Ca2O (R-3m); DFT (r2SCAN); average volume per atom 21 A^3/atom
In3Ti (I4/mmm); PBEsol with the coupling to phonons; electronic specific heat coefficient γ 5.31 mJ/(mol K²)
OsTc2Ta2Zr (Cmmm); DFT (PBEsol); bulk resistivity at room temperature 5 μΩ-cm
rutile-type ZrO2 (P42/mnm); DFT (r2SCAN); computed direct gap E_g^dir 4.13 eV [measured: ZrO2 (monoclinic, P21/c): smallest direct gap 5.3 eV (electron energy loss spectroscopy)]
CsSiTe3 (Cc); r2SCAN+rVV10; mass density 4.74 g cm⁻³; energy above the convex hull of competing phases -19 meV atom⁻¹; crystal binding energy relative to isolated atoms 3.20 eV per atom [measured: CsSiTe3 (monoclinic): density 4.74 g/cm³ (calculated from X-ray cell)]
CdAlCl4 (P-3); HSE06+D3; total magnetic moment per atom 0.0 μB per atom
Pd2Ba2I (P63/mmc); r2SCAN+rVV10; enthalpy of formation -1.1 eV per atom
NaInC2O6 (P21/c); DFT (r2SCAN); total magnetic moment per atom 0.0 μB per atom
NbNa3SeS3 (R3m); r2SCAN+D3; computed Kane energy E_P of the lowest direct interband transition 0.90 eV
W7Hg3As2S12 (P1); HSE06 with spin-orbit coupling; offset of the smallest direct gap above the band gap from the HSE06 hybrid functional with spin-orbit interaction 0.06 eV; HSE06 VBM valley splitting 511 meV
PdBeLiBr5 (Pm); hybrid DFT (HSE06); computed energy gap 2.2 eV
Co2BaP2 (I4/mmm); DFT (PBEsol); computed energy gap 0.0 eV